formula  symmetry  lab value  method  remark  computed E_g [eV]
tetragonal LiMg₂InTe₄  I4̄2m  -  DD-RSH-CAM with spin-orbit coupling  -  2.98
orthorhombic BaAgBiSe₃  Cmcm  -  HSE06  -  1.84
SrNb2O4  Pbcm  -  G0W0 with spin-orbit coupling  -  1.81
La(CN2)F  Cmcm  -  HSE06  -  3.89
trigonal MgZn₂N₂  P3̄m1  -  r2SCAN+rVV10  -  0.70
trigonal LaAgZnAs₂  P3m1  -  HSE06  -  0.82
orthorhombic Zr₃N₄  Pnma  band gap 1.8 eV (optical absorption)  HSE06  -  1.97
Ag6(TeO6)(O2)  R-3  -  r2SCAN+rVV10  -  0.19
monoclinic VSbO₅  Cc  -  r2SCANh  -  3.41
tetragonal SrMg₂Ga₂N₄  P4/m  -  HSE06  -  2.87
Zr3Ga3C  Fd-3m  -  r²SCAN  -  0.00
stannite CuZn₂InSe₄  -  -  DD-r2SCANH with spin-orbit coupling  -  1.42
chalcopyrite BeSiAs2  I-42d  -  DD-r2SCANH with spin-orbit coupling  -  1.69
rhombohedral CaGeTe₂  R3̄m  -  DD-r2SCANH with spin-orbit coupling  -  1.84
orthorhombic BaTeS₃  Pnma  -  HSE06  -  2.68
rhombohedral BiInTe₂  R3̄m  -  r²SCAN  without spin-orbit coupling  0.00
rhombohedral Ba₂PbCeO₆  R3̄  -  HSE06  -  3.73
cubic CsPbF₃  -  -  r2SCAN+rVV10  -  3.04
monoclinic BaGe₂O₅  C2/c  -  r²SCAN  -  3.85
monoclinic Mn₄H₇  P2₁/m  -  HSE06  -  2.23
triclinic MgMo₃S₄  P1̄  -  HSE06  -  1.86
monoclinic TlMn₂S₄  P2/m  -  HSE06  -  0.00
Ca5(PO4)3F  P63/m  -  GW (G0W0 from r2SCAN)  -  8.92
monoclinic Cu₂MgSiTeSe₃  Cm  -  DD-RSH-CAM with spin-orbit coupling  -  2.18